DFT results

## orthorhombic MnRhNiIn in #47
r2SCAN results
cell volume per atom: 14.6 Å³ per atom

## rhombohedral Bi<sub>2</sub>Sb<sub>2</sub>STe<sub>5</sub> in #160, uniaxial strain ε = +1% along [11-20]
PET-OMat-S+D3(BJ) (machine-learned potential) results
cell volume per atom: 31.5 Å³ per atom

## triclinic C<sub>6</sub>H<sub>23</sub>N<sub>3</sub>NiO<sub>7</sub>S in #2
rVV10 results
cell volume per atom: 8.1 Å³ per atom
observed: volume = 8.39 Å³/atom (293 K, diffraction)

## beta-SnSe in Cmcm
LDA results
cell volume per atom: 25.1 Å³ per atom
observed: SnSe (Fm-3m): volume = 27.27 Å³/atom (diffraction)

## orthorhombic BeCdZnSe<sub>3</sub> in #44
MACE-MPA-0 (machine-learned potential) results
cell volume per atom: 23.3 Å³ per atom

## stannite-type Cu<sub>2</sub>HgGeS<sub>4</sub>, (110) plane strained biaxially by -2%
MACE-MPA-0+D3(BJ) (machine-learned potential) results
cell volume per atom: 19.3 Å³ per atom
observed: unstrained Cu2HgGeS4 (I-42m): volume = 19.84 Å³/atom (diffraction)

## tetragonal TaGeAs in #129
r2SCAN results
cell volume per atom: 16.9 Å³ per atom

## trigonal Li<sub>2</sub>ThBi<sub>2</sub> in #164, external pressure of 2 GPa
HSE06 results
cell volume per atom: 26.9 Å³ per atom